First-principles data

[PBEsol] Sn₂Cu₃Ni₃ [No. 160], 5 GPa: mean atomic volume = 13 Å^3/atom
[PBE] NaHMn₂O₅ [No. 8] (remark: not the ground state): D(E) averaged from about 0.2 eV below to about 0.2 eV above E_F = 0.139 states/eV per atom, spin polarisation of the electronic states near the Fermi level = 88.34 %, maximum site-projected spin moment = 2.491 Bohr magnetons
[GW (G₀W₀@PBE)] WSeTe [No. 187]: calculated band gap = 1.0 eV
[PBEsol] CuI, 2D slab: E_vac − E_CBM = 2.6 eV
[PBEsol] CsCuS2 [Cmcm] (remark: doubtful): ε(0) = 8
[PBEsol] Al₄AsSb₃ [No. 121], (001)-plane biaxial strain: +2.4%, cell clamped out of plane: mean nearest-neighbour (NN) spacing = 2.596 angstrom, shortest bond length from Al to its first coordination sphere = 2.531 angstrom, first-shell Al bond distance (max.) = 2.724 angstrom
[SevenNet-l3i5 (machine-learned potential)] AuCuSn8 [C222], -0.5% biaxial strain in the (001) plane: strain-induced change in total energy = 0.235 meV/atom, average in-plane stress (σ_xx + σ_yy)/2 (tensile > 0) = -0.299 GPa
[PET-MAD-S 1.6 (machine-learned potential)] Ca₂KCsP₂ [No. 47] (remark: without LO-TO splitting): top zone-centre optical mode = 283 1/cm
[HSE06] BiTeCl, sheet: E_vac − E_CBM = 3.9 eV
[PBEsol] Ni₂FeMo [No. 47]: length of lattice vector a = 2.543 angstrom, lattice constant b = 3.672 angstrom, unit-cell parameter c = 5.013 angstrom, crystal density = 9.550 g/cm3, mean nearest-neighbour (NN) spacing = 2.465 angstrom, shortest bond length from Fe to its first coordination sphere = 2.506 angstrom
[r2SCAN] Cd₂ZnMg₃S₃Se₃ [No. 8]: hole eff. mass (directional harmonic avg.) = 0.470 m_0
[GW (G₀W₀@PBE)] wurtzite InP [No. 186]: calculated band gap = 1.0 eV; vs measured: InP (P63mc): band gap = 1.42 eV (nanostructure, 300 K, photoluminescence)
[r2SCAN] TaNb2VC2 [Cm], +3.6% uniaxial strain along [100]: D(E) averaged from about 0.2 eV below to about 0.2 eV above E_F = 0.320 states/eV per atom, strain-induced change in total energy = 10.18 meV/atom, σ (uniaxial, tension positive) = 7.597 GPa
[PBEsol] ZrTiSr₂O₆ [No. 123]: crystal density = 5.246 g/cm3, mean nearest-neighbour (NN) spacing = 2.134 angstrom, length of lattice vector a = 4.030 angstrom, unit-cell parameter c = 7.998 angstrom, mean bond length between the Zr site and its 6 nearest neighbours = 2.039 angstrom
[r2SCAN] MnB₂ [No. 191] (remark: not the ground state; doubtful): lowest zone-center optical phonon frequency (negative if imaginary) = 337.6 1/cm
[PBEsol] MgC₂ [No. 15]: mean atomic volume = 12 Å^3/atom